Computed values

We ran hybrid DFT (HSE06) on VNbCr2O8 (Pmmm, orthorhombic) and found that its theoretical E_gap is 0.00 eV.
We ran HSEsol on HfPt3Se5Te3 (P3m1) and found that its theoretical E_gap is 0.00 eV.
We ran hybrid DFT (HSE06) on Ni2SiO4 (Fd-3m) (+3% biaxial strain in the (001) plane) and found that its theoretical E_gap is 4.41 eV.
We ran PBE0 on Pt2TiS5Se (Cm, monoclinic) and found that its theoretical E_gap is 1.98 eV.
We ran DFT-PBEsol on CaHfN2 (Imma) (P-1 order) and found that its theoretical E_gap is 0.00 eV.
We ran RS-DDH on BiScPb2O6 (Fm-3m, cubic) (in the unit cell of Ba2ScBiO6) and found that its theoretical E_gap is 3.36 eV.
When NpNa5O6 (C2/m, monoclinic) (ε_biax = +1.5% in the (100) plane) is calculated with DFT (r2SCAN), the theoretical E_gap is 1.47 eV.
When Co6BaAs2 (P4/mmm, tetragonal) is calculated with PBEsol+DMFT, the theoretical E_gap is 0.00 eV.
We ran GLLB-SC on orpiment (arsenic trisulfide) and found that its theoretical E_gap is 3.11 eV. Measurements on it find a band gap of 2.7 eV (monoclinic alpha (orpiment), optical absorption).
We ran DFT-PBEsol on AlNiIrMn (Pmmm, orthorhombic) and found that its theoretical E_gap is 0.00 eV.
When ordered Cd0.5Zn0.5Te (R3m, rhombohedral) is calculated with HSE06@PBE, the theoretical E_gap is 1.59 eV.
We ran DFT-PBEsol on ordered GaSb0.5As0.5 (Cm, monoclinic) (ordered, space group Cm, 54% unlike pairs) and found that its theoretical E_gap is 0.00 eV. Experimentally, GaSb0.5As0.5 (alloy, F-43m) has a band gap of 0.81 eV.
When A15 V3Ge (Pm-3n) (+3% uniaxial strain along [110]) is calculated with DFT-PBEsol, the theoretical E_gap is 0.00 eV. Experimentally, unstrained V3Ge (A15, Pm-3n) has a band gap of 0 eV (a metal, no gap).
When ordered Mg2Si0.5Ge0.5O4 (F-43m, cubic) is calculated with TPSS, the theoretical E_gap is 4.17 eV.
We ran hybrid DFT (HSE06) on ordered Sn0.5Ge0.5Se0.125S0.125Te0.75 (Pm, monoclinic) (ε_biax = +1% in the (001) plane) and found that its theoretical E_gap is 0.67 eV.
We ran DFT-PBEsol on Y4CGa2 (I4/mmm, tetragonal) (in the unit cell of Y4CSn2) and found that its theoretical E_gap is 0.00 eV.
We ran hybrid DFT (HSE06) on Ni6Ge2Si (P-62m, hexagonal) and found that its theoretical E_gap is 0.00 eV.
We ran vdW-DF-C09 on In4PtIrBa2 (Amm2, orthorhombic) (+1% strain applied along the [010] axis) and found that its theoretical E_gap is 0.00 eV.
We ran TPSSh on ZrCdTlKS4 (I222, orthorhombic) and found that its theoretical E_gap is 3.25 eV.
When kesterite CZTS is calculated with BEEF-vdW (remark: doubtful: the gap is so narrow that the bands may be crossed or inverted), the theoretical E_gap is 0.14 eV.
We ran hybrid DFT (HSE06) on ordered Ga0.375Al0.625P0.125As0.875 (R3m, rhombohedral) and found that its theoretical E_gap is 1.98 eV.
When Zn2SeO (P-4m2) is calculated with hybrid DFT (HSE06), the theoretical E_gap is 1.46 eV.
When UBa2P2O10 (C2/m, monoclinic) (ε_biax = +2.25% in the (100) plane, all other strains zero) is calculated with DFT-PBEsol, the theoretical E_gap is 2.29 eV.
We ran HSE12 on ordered Si0.375Ge0.625O2 (P1, triclinic) (P = 1.5 GPa) and found that its theoretical E_gap is 6.57 eV.
When FeBaSbO6 (P312, trigonal) (↑↓↑↓ spin stacking of (10-11) planes) is calculated with hybrid DFT (HSE06), the theoretical E_gap is 2.76 eV.
We ran B3LYP on CdPb4SeTe4 (I4/mmm, tetragonal) and found that its theoretical E_gap is 1.17 eV.
We ran HSE06+D3(BJ) on W3VS7Te (P3m1, trigonal) and found that its theoretical E_gap is 0.00 eV.
When Cr2YSi2 (I4/mmm, tetragonal) (ε_biax = +2% in the (001) plane, all other strains zero) is calculated with TM, the theoretical E_gap is 0.00 eV.
We ran mBEEF on AuAg2Te2 (C2/m) (+2.4% biaxial strain in the (010) plane, other dimensions held) and found that its theoretical E_gap is 0.00 eV.
We ran r2SCAN+D3(BJ) on In2TeSe (P63mc) and found that its theoretical E_gap is 0.58 eV.
We ran AM05 on ordered Ba0.5Ca0.5AgAs (P-3m1, trigonal) (-0.75% strain applied along the [11-20] axis) and found that its theoretical E_gap is 0.00 eV.
We ran hybrid DFT (HSE06) on CuAg5 (P4/mmm, tetragonal) and found that its theoretical E_gap is 0.00 eV.